compound & space group & case & functional & remark & result & measured \\
\hline
double perovskite Ba₂MnMoO₆ & - & - & WC & - & largest spin moment on one atom 3.989 μB & ordered moment = 3.87 μB (for Mn, 1.5 K, neutron powder diffraction) \\
Eu2CN2Cl2 & C2/m & - & HSE06 hybrid DFT & - & largest spin moment on one atom 6.720 μB & - \\
CuMnO₂ & P1̄ & -1% [100] uniaxial strain & HSE06 hybrid DFT & - & largest spin moment on one atom 3.761 μB; energy relative to the unstrained cell 1.067 meV/atom; uniaxial stress, positive in tension -2.558 GPa & unstrained CuMnO2 (triclinic low-temperature crednerite (C-1 setting), P-1): ordered moment = 3.03 μB (for Mn, 4 K, neutron powder diffraction) \\
barium iron tantalate & P4/mmm & with the lattice vectors of Sr₂FeTaO₆ & mBEEF & doubtful: the k-mesh, or the interpolation on it, may be too coarse & largest spin moment on one atom 3.988 μB & - \\
MnS₆Y₂Zr & R3 & 120° spin-spiral state & GGA-PBEsol & - & largest spin moment on one atom 4.140 μB; energy relative to the parallel start -15.09 meV per Mn atom & - \\
F₆NiPd & R3̄ & AFM ↑↓↑↓ & r2SCAN0 & - & largest spin moment on one atom 1.792 μB; energy relative to the parallel start 1.500 meV per Ni atom & - \\
Sr2HfNiO6 & P4/mmm & -2.25% biaxial strain in the (110) plane, other dimensions held & GGA-PBEsol & - & largest spin moment on one atom 0.004 μB; energy relative to the unstrained cell 16.98 meV/atom; mean in-plane stress, positive in tension -9.999 GPa & - \\
Cd₂N₄VW & P6̄m2 & - & HSE06 hybrid DFT & - & largest spin moment on one atom 1.154 μB & - \\